First-principles data

Calculations on tetragonal In4Tl4PdAc2 (P4/mmm, No. 123) with linear response in PBEsol yield an electron-phonon coupling constant of 0.50.
Calculations on trigonal In2TaTi3C2 (P3m1, No. 156) with linear response in PBEsol yield an electron-phonon coupling constant of 0.19.
Calculations on cubic Hg2LuLa (Fm-3m, No. 225) with linear response in PBEsol yield an electron-phonon coupling constant of 0.79.
Calculations on tetragonal GaZr2 (I4/mcm, No. 140) with linear response in r2SCAN yield an electron-phonon coupling constant of 0.56.
With linear response in PBEsol, we obtain for cubic PbCdAu (F-43m, No. 216) an electron-phonon coupling constant of 0.42.
With linear response in r2SCAN, we obtain for orthorhombic Re2LaSi2 (Imma, No. 74) an electron-phonon coupling constant of 0.26.
Calculations on tetragonal Nb3Hf2H (I-4m2, No. 119) with linear response in PBEsol yield an electron-phonon coupling constant of 0.97.
Calculations on cubic AgSrH3 (Pm-3m, No. 221) with linear response in PBEsol yield an electron-phonon coupling constant of 0.27.
Calculations on trigonal Al2NaSi2 (P-3m1, No. 164) with linear response in PBEsol yield an electron-phonon coupling constant of 0.45.
With linear response in PBEsol, we obtain for LaIr3Ga2 (P6/mmm) an electron-phonon coupling constant of 1.54. Measurements on it find an electron–phonon coupling constant of 0.63 (hexagonal CeCo3B2-type, ceramic, by McMillan's formula, heat capacity and Tc).
With linear response in r2SCAN, we obtain for Li2PdGe (F-43m) an electron-phonon coupling constant of 0.50.
Calculations on alpha2-GaTi3 with linear response in PBEsol yield an electron-phonon coupling constant of 0.24.
Calculations on AlB2-type ScB2 with linear response in PBEsol yield an electron-phonon coupling constant of 0.30.
Calculations on Tl2Cu2Se3 (I4/mmm) with linear response in PBEsol yield an electron-phonon coupling constant of 0.58.
With linear response in PBEsol, we obtain for LuAu3 (I4/mmm) an electron-phonon coupling constant of 0.34.
Calculations on rhombohedral PtSrBa (R3m, No. 160) with linear response in PBEsol yield an electron-phonon coupling constant of 0.14.